Compound; Space group; System; observed; Theory; V/N [Å³ per atom]
β-WO3; Pbcn, orthorhombic; +1.2% [001] uniaxial strain; unstrained WO3 (P21/c): volume 13.22 Å³/atom (diffraction); HSE06; 14
Ti2SnS3Se3; P3m1; -; -; rev-vdW-DF2; 22
WAu3Ni; C2/c; -; -; r²SCAN; 16
LuAu2Sn; Fm-3m; -; -; PBEsol; 20